Crystal & Symmetry & Case & Method & Remark & Calculated smallest direct gap [eV] & measured \\
\hline
rhombohedral ScIn$_2$AlO$_6$ & R3 & - & HSE06 & - & 4.626 & - \\
Zn5S2Se3 & I-4m2 & +1% biaxial strain in the (100) plane & HSE06 & - & 2.437 & ZnS0.4Se0.6 (alloy, F-43m): band gap = 2.83 eV (film, optical transmittance) \\
WZ InP & - & - & GW (G0W0 from PBE) & - & 1.264 & InP (P63mc): band gap = 1.42 eV (nanostructure, 300 K, photoluminescence) \\
Ga4SbP3 & P-43m & on the lattice of Al4SbP3 & HSE06 & - & 1.104 & - \\
monoclinic Zn$_8$S$_2$Se$_3$Te$_3$ & Pm & -4.5% biaxial strain in (001), no Poisson relaxation & PBE & - & 0.446 & - \\
rhombohedral ScInN$_2$ & R$\bar{3}$m & - & vdW-DF2 & - & 2.568 & - \\
Na3CaYSe4 & P-43m & - & PBEsol & - & 2.667 & - \\
Ga2Al2SnO8 & C2/m & +3% uniaxial strain along [001] & mBJ & - & 4.326 & - \\
tetragonal HgInAlTe$_4$ & I$\bar{4}$ & uniaxially strained by +1.2% along [110] & PBEsol & - & 0.956 & - \\
monoclinic HfO$_2$ & P2$_1$/c & uniaxially strained by -3% along [100] & HSE06@PBE & - & 5.961 & unstrained HfO2 (monoclinic, P21/c): smallest direct gap = 5.61 eV (powder, 300 K, diffuse reflectance) \\
trigonal MgGeN$_2$ & P3m1 & - & HSE06 & - & 1.205 & MgGeN2 (Pna21): band gap = 4.28 eV (film, optical transmittance) \\
monoclinic AlB$_4$N$_5$ & Cm & - & HSE06@PBE & - & 4.306 & - \\
AgI & Fm-3m & - & GW (G0W0 from LDA) & - & 3.284 & AgI (wurtzite, P63mc): band gap = 2.8 eV (300 K) \\
trigonal WMoSTe$_3$ & P3m1 & - & LDA+SOC & doubtful: the gap is so narrow that the bands may be crossed or inverted & 0.148 & - \\
orthorhombic K$_2$Au$_2$I$_3$Cl$_3$ & Fmm2 & - & HSE06 & - & 0.891 & - \\
BiSb5Te9 & - & sheet, +1% uniaxial strain along a shortest lattice vector & PBE & - & 0.879 & - \\
monoclinic Sn$_4$Ge$_4$Se$_7$Te & Pm & uniaxially strained by +2% along [100] & HSE06@PBE & - & 1.184 & - \\
hexagonal La$_2$SSe$_2$ & P$\bar{6}$m2 & biaxial ε$_∥$ = +2.4%, (10$\bar{1}$0) plane & HSE06@PBE & - & 2.427 & - \\
HfGeW2O10 & Pmm2 & -1% biaxial strain in the (001) plane & PBEsol & doubtful: the gap is so narrow that the bands may be crossed or inverted & 0.268 & - \\
hexagonal SnSiO$_4$ & P6$_3$ & biaxial ε$_∥$ = -3%, (0001) plane & mBJ & - & 5.290 & - \\
monoclinic InGa$_2$AlAs$_4$ & Pm & uniaxially strained by +1.6% along [010] & HSE06@PBE & - & 1.204 & - \\
orthorhombic SnGeSi$_2$O$_8$ & Cmm2 & - & GW (G0W0 from PBE) & - & 4.810 & - \\
BiSbTe$_3$ & - & atomically thin sheet, in-plane strain: +1.6%, biaxial & PBE & - & 1.019 & - \\
orthorhombic Mg$_2$Hg$_3$O$_5$ & Imm2 & - & TPSS & - & 0.425 & - \\
tetragonal Ba$_3$HfTi$_2$O$_9$ & P4/mmm & - & LDA & - & 1.892 & - \\
rhombohedral Tl$_6$SeO$_6$ & R$\bar{3}$ & - & HSE06@PBE & - & 2.358 & - \\
RbOH & Cmcm & +2% biaxial strain in the (001) plane & revPBE & doubtful: it relaxed to a cell whose proportions differ from the given one's by over 8% & 2.756 & - \\
trigonal PbCd$_5$Se$_6$ & P3m1 & biaxial ε$_∥$ = +2.4%, (0001) plane & PBE & - & 0.877 & - \\
21R-SiC & - & - & WC & - & 2.878 & SiC (3C, F-43m): smallest direct gap = 6.0 eV (298 K) \\
tetragonal SnZr$_2$SiO$_8$ & P$\bar{4}$2m & at 7.5 GPa & HSE06@PBE & - & 4.883 & - \\
monoclinic Sc$_5$In$_2$N$_7$ & C2/m & 33% unlike-species pairs, C2/m ordering & PBE0 & - & 2.700 & - \\
ScGaO3 & C2/m & +2.4% biaxial strain in the (010) plane & r2SCAN & - & 3.799 & - \\